MACE-MPA-0 (machine-learned potential) predicts that a two-dimensional (2D) nanosheet of ordered CrICl0.5Br1.5 (remark: doubtful: the cell and its end members may not have kept one structure) has an alloy formation energy referenced to the corresponding Cr2Cl3Br3 and Cr2I3Br3 sheets of 4.109 meV atom⁻¹. DFT-PBE gives a neutral vacancy on the Cu sublattice (V_{Cu}) in MgCuSn (space group F-43m, cubic) (24-atom supercell) an average outward relaxation of the first-neighbor shell around the defect of -0.028 Å and a largest host-atom relaxation distance of 0.140 Å. DFT (LDA) gives PbGe7 (space group Pmm2, orthorhombic) a mean density of states in a window of roughly ±0.4 eV centred on EF of 0.076 states/eV per atom. DFT-PBE predicts that the (100) surface of ordered Hf0.5Ti0.5Ge0.5Si1.5 (space group C2, monoclinic) (t_film = 6.5 Å) has a mean density of states in a window of roughly ±0.2 eV centred on EF of 0.578 states/eV per atom. DFT-PBE gives Sr2Al3InS8 (space group Pm) (remark: doubtful) a hole eff. mass (directional harmonic avg.) of 0.959 m_0. DFT-PBE predicts that Ga3SbAs2 (space group P3m1, trigonal) has an a of 4.188 Å and a c-axis lattice parameter of 10.26 Å. DFT-PBEsol predicts that ScBiGa2O6 (space group R3, rhombohedral) has a Debye characteristic temperature from elastic data of 448.3 K. DFT-PBEsol predicts that ordered BaZr0.5Hf0.5O3 (space group Fm-3m, cubic) has a mean electronic dielectric constant ε∞ of 4.830, a direction-averaged n(0) of 2.198 and a refractive index difference ne − no of 0.000. DFT (LDA) predicts that the (11-20) surface of ordered Cd0.5Zn0.5Se0.5Te0.5 (space group R3m, rhombohedral) (t_film = 8.4 Å) has an ionization potential of 5.6 eV. revPBE gives the (010) surface of Co3NiSi2 (space group P2_1/m, monoclinic) (t_film = 5.5 Å) a mean density of states in a window of roughly ±0.2 eV centred on EF of 1.260 states/eV per atom. WC predicts that the (11-20) surface of InAlNSb (space group P3m1, trigonal) (t_film = 5.8 Å) has a calculated band gap of 0.0 eV. DFT (r2SCAN) predicts that the (100) surface of Co3Al8 (space group C2/m) (4.0 Å film) (remark: doubtful: it includes the strain energy of another functional's geometry) has a specific surface energy of 1.8 J/m2. DFT-PBE gives the (001) surface of K2NiF4-type Sr2MnO4 (t_film = 6.3 Å) (remark: not the ground state) a specific surface energy of 0.5 J/m2. DFT-PBEsol predicts that Ge substituting for B (Ge_{B}) in lithium orthothioborate (Li3BS3) (space group Pnma, orthorhombic) (1 in every 4 substituted) has an a of 8.006 Å, a lattice constant b of 10.08 Å, a c-axis lattice parameter of 6.229 Å, an average of the 3 shortest interatomic distances from the doping site of 2.242 Å and a lattice volume change on a per-atom basis of 0.986 %. vdW-DF gives Bi substituting for Sn (Bi_{Sn}) in Ba2TiSnO6 (space group Fm-3m, cubic) (1 in every 4 substituted) (remark: doubtful) a total spin magnetic moment of the cell of 0.407 Bohr magnetons and a highest spin moment of any atom of 0.076 Bohr magnetons. DFT-PBE gives O substituting for P (O_{P}) (next to 1 B) in Al3B2P2As3 (space group R3m, rhombohedral) (1 in every 6 substituted) a substitution energy of -1.5 eV. AM05 predicts that the (101) surface of NiRu (space group P4/mmm, tetragonal) (t_film = 4.2 Å) (remark: doubtful: it includes the strain energy of another functional's geometry) has a specific surface energy of 2.5 J/m2. r²SCAN+D3(BJ) predicts that a neutral vacancy on the Ca sublattice (V_{Ca}) in 3R-calcium disilicide (48-atom supercell) (remark: doubtful: the average over energy may be far from the value at the Fermi level itself, and can even change the other way) has a mean density of states in a window of roughly ±0.4 eV centred on EF of 0.120 states/eV per atom. DFT-PBE gives the (110) surface of NaCl-type lutetium monosulfide (t_film = 7.5 Å) a WF of 2.7 eV. DFT-PBE gives a sheet of CrSBr (space group Pmmn) (1 layer) a calculated band gap of 0.6 eV. In experiments on CrSBr (Pmmn), the optical gap is 1.33 eV (film, 1 layer, 4 K, micro-photoluminescence). r²SCAN+D3(BJ) gives a two-dimensional (2D) nanosheet of ordered WSe1.75S0.25 (space group R3m, rhombohedral) (2-layer-thick film) a cleavage energy Ecl of 0.5 J/m2. DFT-PBE predicts that the (001) surface of CrB-type nickel monoboride (t_film = 8.9 Å) has a specific surface energy of 2.5 J/m2. MACE-MPA-0 (machine-learned potential) predicts that ordered GaP0.5As0.5 (space group Pmc2_1, orthorhombic) has an E_form of -0.4 eV per atom. LAK gives SnAl2GeO6 (space group R3) a calculated band gap of 1.9 eV. DFT-PBEsol gives europous fluoride (EuF2) (space group Fm-3m, cubic) an a of 5.751 Å, a ρ of 6.635 g/cm3, a mean nearest-neighbour distance of 2.490 Å and a mean nearest-neighbour (NN) distance of fluorine for a coordination number of 4 of 2.490 Å. In the lab, it shows a = 5.84 Å (fluorite, nearest to 1:2 stoichiometry obtained, may contain some trifluoride) and a density of 6.495 g/cm³ (293 K). rigid-ion Morse (force field) gives the (010) surface of zirconium orthogermanate (ZrGeO4) (space group Cmmm, orthorhombic) (t_film = 6.8 Å) a specific surface energy of 2.0 J/m2. AM05 gives neutral antisite Ta on the Mo sublattice (Ta_{Mo}) (next to 8 Al, 3 Cu and 1 Mo) in TaMo2Cu2Al6 (space group Cm, monoclinic) (33-atom supercell) a mean density of states in a window of roughly ±0.4 eV centred on EF of 0.458 states/eV per atom. DFT-PBE predicts that the neutral Si self-interstitial (Si_{i}) in WSiC2 (space group P6_3mc, hexagonal) (32-atom supercell) has a mean density of states in a window of roughly ±0.4 eV centred on EF of 0.353 states/eV per atom. HSE03 predicts that ScGa3O6 (space group R3, rhombohedral) has a calculated band gap of 4.8 eV. DFT-PBE gives ordered Al0.6In0.4P0.6Sb0.4 (space group Cm, monoclinic) an In5P3Sb2–Al5P3Sb2 mixing energy (Cm endmembers as reference) of 18.00 meV atom⁻¹. PBE+D3(BJ) gives a sheet of beta-GaSe (space group P63/mmc) (2 layers) an ionization potential of 5.5 eV. In experiments on GaSe (P-6m2), the ionisation energy is 5.4 eV (ultraviolet photoemission in ultrahigh vacuum). WC predicts that the (001) surface of AuAl (space group Pnma, orthorhombic) (t_film = 6.3 Å) has a WF of 4.1 eV.